First-principles data

## Cs2TeBr3I3 (space group R3m)
HSE06@PBE results
computed min. direct gap: 2.619 eV

## Au-Ag-Sn compound Au3Ag3Sn2 (space group Pm)
DFT (PBE) results
average Ag-site bond length (11 nearest neighbors): 3.014 angstrom

## cerium indium oxide Ce3InO (space group Pm-3m)
MACE-MPA-0 (machine-learned potential) results
atomic volume: 24.1 Å^3/atom

## HgCdSeTe (space group Pmm2)
DFT (PBE) results
D_calc: 6.500 g/cc
average nearest-neighbor distance ⟨dNN⟩: 2.749 angstrom
lattice parameter a: 4.548 angstrom
b: 4.555 angstrom
unit cell dimension c: 6.407 angstrom
average Cd-site bond length (4 nearest neighbors): 2.772 angstrom

## Co2NCl (space group P3m1)
PET-OMat-S (machine-learned potential) results
atomic volume: 12.9 Å^3/atom

## ZrGe2SiO8 (space group C2), C2 configuration, 50% heteroatomic pairs
DFT (r2SCAN) results
remark: doubtful: it includes the strain energy of another functional's geometry
ΔEf: -2.42 eV atom⁻¹

## Pt-Cu-Al compound PtCu5Al2 (space group R-3m)
rev-vdW-DF2 results
electronic density of states near the Fermi level (within about 0.2 eV): 0.271 states/eV per atom

## SnGeSi8 (space group R3m), (0001) plane strained biaxially by +1.5%, remaining dimensions unchanged
GFN1-xTB (tight binding) results
E_strain: 5.621 meV atom⁻¹
mean in-plane normal stress in the tension-positive convention: 2.495 GPa

## body-centered cubic Ta
DFT (r2SCAN) results
bulk modulus: 203 GPa
experiment: bulk modulus 200 GPa (bcc)

## barium lanthanum manganese antimonide BaLaMn2Sb4 (space group I4mm), +1.2% (110) biaxial strain
DFT (PBE) results
atomic volume: 28.7 Å^3/atom

## SnSiGe2 (space group P31m), +1.5% (0001) biaxial strain
DFT (PBEsol) results
lattice parameter a: 7.223 angstrom
unit cell dimension c: 6.753 angstrom
D_calc: 4.769 g/cc
average nearest-neighbor distance ⟨dNN⟩: 2.469 angstrom
shortest Si nearest-neighbour distance: 2.411 angstrom
maximum first-shell Si–neighbour separation r_max: 2.565 angstrom

## strontium europium titanium oxide SrEuTi2O6 (space group Fm-3m)
DFT (PBEsol) results
magnetization M: 0.68 μB per atom

## calcium copper hydride CaCuH3 (space group Pm-3m)
SevenNet-l3i5 (machine-learned potential) results
lowest ω_opt(Γ) (< 0 if imaginary): -121.5 1/cm

## TiSi4C5 (space group R3m)
DFT (LDA) results
hole effective mass (harmonic mean over directions): 0.757 m_e
GH: 92.10 GPa
Hill Young's modulus EH: 242.1 GPa
stiffness matrix element C11: 443.6 GPa
stiffness matrix element C12: 120.8 GPa

## Se (space group Pm-3m), started as Pm-3m
r²SCAN+D4 results
atomic volume: 22.0 Å^3/atom
experiment: Se (P21/c): volume 28.47 Å³/atom (173 K, diffraction)

## AuInSTe (space group R3m)
DFT (PBE) results
atomic volume: 29.6 Å^3/atom

## alpha-cristobalite SiO2
WC results
atomic volume: 13.0 Å^3/atom
experiment: volume 14.35 Å³/atom (diffraction)

## cubic K2TeBr6 (space group Fm-3m)
DFT (r2SCAN) results
me*: 0.39 m_e

## GaAl2P3 (space group P3m1)
HSE06@PBE results
computed energy band gap: 2.26 eV

## chromium silicide CrSi2 (space group I4/mmm)
PET-OMat-S (machine-learned potential) results
ΔEf: -0.37 eV atom⁻¹
experiment: CrSi2 (P6222): formation enthalpy -23.1 kcal/mol, or -0.334 eV/atom (298 K)

## SiSn (space group Fm-3m)
DFT (LDA) results
atomic volume: 21.7 Å^3/atom

## calcium scandium silicide CaScSi (space group P4/nmm)
DFT (PBE) results
remark: doubtful: it includes the strain energy of another functional's geometry
ΔEf: -0.50 eV atom⁻¹

## cesium bismuth fluoride CsBiF6 (space group R-3)
PET-OMAD-S (machine-learned potential) results
remark: without LO-TO splitting
top zone-centre optical mode: 530 1/cm

## lutetium scandium germanide Lu2Sc2Ge3 (space group P-6m2), at a pressure of 6 GPa
DFT (PBE) results
computed energy band gap: 0.00 eV